First-principles data

Within r2SCANh, Mg₂CaSbAs [P3m1] is found to have an average volume per atom of 26 Å^3/atom.
Fe2Co3NiPd2 [P-1] was studied in DFT (PBEsol), where its average distance between Pd and its 12 nearest neighbours equals 2.565 angstrom.
A neutral P-on-Al antisite (next to 2 As and 2 P) in Al4PAs2Sb [Amm2] (32-atom cell, from the pure elements) was studied in r2SCAN+D3(BJ)-ATM (remark: doubtful: it includes the strain energy of another functional's geometry), where its ΔEf equals 3.1 eV.
The (110) surface of YSc₄ intermetallic [I4/m] (5.2 Å film) was studied in TM, where its work function Φ equals 3.0 eV.
Within hybrid DFT (HSE06), the (100) surface of Pt₂AuZn₆ intermetallic [C2/m] (8.1 Å film) is found to have a work function Φ of 4.4 eV.
ScNi2Ga [Fm-3m] was studied in BEEF-vdW, where its calculated bandgap equals 0.0 eV.
AlInBAs₃ [Pm] was studied in PET-OMat-S (machine-learned potential), where its average volume per atom equals 22 Å^3/atom.
Within SevenNet-l3i5 (machine-learned potential), a Mg_Zn center in scandium zinc nitride Sc₃ZnN₂ [P6₃/mmc] (1 in 8) is found to have a substitution energy E_sub of 0.6 eV.
Within DFT (PBEsol), a C_N center in H₆AsNO₄ [I-42d] (1 in 4) (remark: doubtful: the cell's symmetry or starting geometry may have kept it from a lower structure) is found to have a substitution energy E_sub of 4.9 eV.
Within PET-MAD-S 1.6 (machine-learned potential), the hafnium titanium nitride Hf₄TiN₄ [I4/m] is found to have a Voigt–Reuss–Hill shear modulus of 139.3 GPa, a Hill Young's modulus EH of 342.7 GPa, a c11 of 404.0 GPa, a c12 of 132.6 GPa, a c13 of 81.29 GPa and a c33 of 508.8 GPa.
Within hybrid DFT (HSE06), a Zn_In center in a sheet of InGeS₃ (1 in 8) (remark: doubtful: it includes the strain energy of another functional's geometry) is found to have a substitution energy E_sub of 1.5 eV.
The (010) surface of magnesium fluoride [Pbcn] (8.3 Å film) was studied in DFT (PBEsol), where its surface formation energy equals 0.8 J/m^2.
SrCaNi4Sn2 [P-6m2] was studied in SevenNet-0 (machine-learned potential), where its ΔEf equals -0.4 eV atom⁻¹.
Within SG4, Cu₄InSn₂Bi intermetallic [Pmm2] is found to have a ΔEf of 0.0 eV atom⁻¹.
The (10-10) surface of Ti₂Al intermetallic [P-62m] (8.7 Å film) was studied in hybrid DFT (HSE06), where its calculated bandgap equals 0.0 eV.
A Vac_Co× center (site 2 of 3) in iron cobalt boride Fe₅Co₃B₈ [Pm] (32-atom cell) was studied in DFT (r2SCAN), where its mean outward relaxation of the nearest neighbours around the defect equals -0.031 angstrom and its largest displacement magnitude among host-lattice atoms equals 0.072 angstrom.
Within PET-OMAD-S (machine-learned potential), the scandium titanium niobium germanide Sc₂TiNbGe₂ [P-4m2] is found to have a Voigt–Reuss–Hill shear modulus of 41.92 GPa, a Hill Young's modulus EH of 109.9 GPa, a c11 of 121.2 GPa, a c12 of 99.10 GPa, a c13 of 59.64 GPa and a c33 of 198.8 GPa.
Within DFT (r2SCAN), BiNiLaBaO₆ [Cm] is found to have a unit-cell edge length a of 9.907 angstrom, a lattice parameter b of 5.755 angstrom and a unit-cell edge length c of 5.830 angstrom.
Cd2TaNbO7 [Cm] was studied in optB88-vdW, where its calculated bandgap equals 3.3 eV.
When SrS (Fm-3m) is measured, the volume is 27.26 Å³/atom (diffraction). Within hybrid DFT (HSE06), NaCl-type strontium sulfide is found to have an average volume per atom of 27 Å^3/atom.
Within OFR2, the (010) surface of MgZnTe2 [Pna21] (17.7 Å film) is found to have an electron affinity of 3.2 eV.
The (11-20) surface of Ba6Sr8Ni [R-3] (11.3 Å film) was studied in DFT (PBEsol), where its electronic density of states near the Fermi level (within about 0.2 eV) equals 1.346 states/eV per atom.
RhPdZnGa intermetallic [P4mm] was studied in hybrid DFT (HSE06), where its calculated bandgap equals 0.0 eV.
Within DFT (PBEsol), a neutral B interstitial in Co3Pd [P4/mmm] (32-atom cell) is found to have an electronic density of states near the Fermi level (within about 0.4 eV) of 1.064 states/eV per atom, a spin polarisation in the vicinity of the Fermi level of -61.94 % and a largest local spin magnetic moment μ_spin of 1.777 Bohr magnetons.
Within hybrid DFT (HSE06), Ba₂Mg₃In₄Al intermetallic [C222] is found to have an electronic density of states near the Fermi level (within about 0.4 eV) of 0.381 states/eV per atom.
Within DFT-LDA, a Vac_F× center in rubidium sodium platinum fluoride RbNaPtF₆ [P312] (27-atom cell) is found to have a total spin magnetic moment of the cell of 1 Bohr magnetons and a largest local spin magnetic moment μ_spin of 0.650 Bohr magnetons.
Within HISS, the (110) surface of francium niobium bromide Fr₂NbBr₆ [Fm-3m] (15.2 Å film) is found to have a calculated bandgap of 0.0 eV.
Experimentally, undoped AgInTe2 (I-42d) has a band gap of 0.96 eV. Within hybrid DFT (HSE06), a W_In center in silver indium telluride [I-42d] (1 in 8) is found to have a calculated largest gap near EF of 0.349 eV, a calculated E_LUMO − E_HOMO of 0.349 eV, a total spin magnetic moment of the cell of 1 Bohr magnetons and a largest local spin magnetic moment μ_spin of 0.731 Bohr magnetons.
Within optB86b-vdW, L10 IrTa (remark: doubtful: it includes the strain energy of another functional's geometry) is found to have a ΔEf of -0.6 eV atom⁻¹.
Within PET-OMAD-S (machine-learned potential), an In_Sn center in iridium tin selenide IrSnSe [P2₁/c] (1 in 12) is found to have a substitution energy E_sub of 0.6 eV.
The (110) surface of Cs2NaTiCl6 [Fm-3m] (10.9 Å film) was studied in hybrid DFT (HSE06), where its electron affinity equals 3.6 eV.
The (110) surface of Co₂NiAg intermetallic [P4mm] (7.3 Å film) was studied in DFT (PBEsol), where its magnetic moment equals 1.0 μB/atom.